{"formula": "Mo2RhAl", "sg": "Pmmm", "xc": "PET-MAD-S 1.6 (machine-learned potential)", "remark": "without LO-TO splitting", "highest zone-center phonon frequency [cm⁻¹]": 344}
{"formula": "InPS3Se", "sg": "P1", "case": "-1.5% uniaxial strain along [001]", "xc": "HSE06", "theoretical band gap [eV]": 3.18}
{"formula": "Rh2CuGa", "sg": "Fm-3m", "xc": "TM", "formation energy [eV per atom]": -0.42}
{"formula": "SrOs2O6", "sg": "P-31m", "case": "+1.5% biaxial strain in the (0001) plane, other dimensions held", "xc": "r²SCANh", "energy relative to the unstrained cell [meV/atom]": 7.150, "mean in-plane stress, positive in tension [GPa]": 5.458}
{"formula": "germanium telluride", "sg": "Cmcm", "xc": "LAK", "theoretical band gap [eV]": 0.00, "experiment": "GeTe (distorted rock salt, R3m): band gap = 0.6 eV"}
{"formula": "RbNa2CuO2", "sg": "I4/mmm", "xc": "PBEsol", "theoretical band gap [eV]": 1.66}
{"formula": "Ta2NbWRu2", "sg": "Cmmm", "case": "+3% uniaxial strain along [001]", "xc": "HSE06", "volume [Å³ per atom]": 16.1}
{"formula": "K2MgPbTe4", "sg": "I-42m", "xc": "r2SCAN", "mean electron effective mass [electron masses]": 0.31}